Crystal	Symmetry	Theory	Volume per atom [Å³/atom]	expt.
SrIn₂Ta₂O₇	I4/mmm, #139	r2SCAN+rVV10	16.8	-
K₂Mn(SO₄)F₃	Pbcn, #60	r2SCAN+U	15.0	volume = 15.02 Å³/atom (diffraction)